Computed values

Crystal, Symmetry, Case, Theory, Volume [Å³/atom], experiment
sodium niobate, "Pm3̄m, no. 221", -, GGA-PBEsol, 12.3, volume = 12.24 Å³/atom (diffraction)
V2CSn MAX phase, P63/mmc, -, GGA-PBEsol, 13.2, -
aluminum nitride, "F4̄3m, no. 216", -, r²SCAN, 10.4, AlN (P63mc): volume = 10.43 Å³/atom (diffraction)
Hf₂MnIr, "Fm3̄m, no. 225", -, GGA-PBEsol, 16.0, -
BaSrMg₄Cu₂In₂, "P4mm, no. 99", superlattice with 1/1 periodicity, GGA-PBEsol, 25.3, -
VIrNiSi₃, "R3m, no. 160", -, GGA-PBEsol, 14.2, -
Zn₄S₂SeTe, "P4̄m2, no. 115", -, MS0, 22.4, -
ordered HgSe₀.₅S₀.₅, "P4̄m2, no. 115", superlattice with 1/1 periodicity, r²SCAN, 27.9, -
AgAu, "P4/nmm, no. 129", superlattice with 4/4 periodicity, LDA, 16.6, -
AgIn₃SbAsSe₂, "Pmm2, no. 25", superlattice with 3/3 periodicity, PET-OMAD-S (machine-learned potential), 29.3, -
Fe₂GaGe, "Fm3̄m, no. 225", -, MACE-MPA-0 (machine-learned potential), 12.1, -
BaSr3In4As2P2, Cm, 2 + 2 superlattice, HSE, 31.1, -
PbSeS, P4/mbm, 1 + 1 superlattice, PET-MAD-S 1.6 (machine-learned potential), 25.6, -
PuGaSn, "P6/mmm, no. 191", superlattice with 1/1 periodicity, r²SCAN, 23.3, -
Zr₂CuAs₂, "P6₃/mmc, no. 194", -, HSE, 17.8, -
Ni2Pd2Si, Cmmm, 1 + 1 superlattice, PET-OMat-S (machine-learned potential), 13.7, -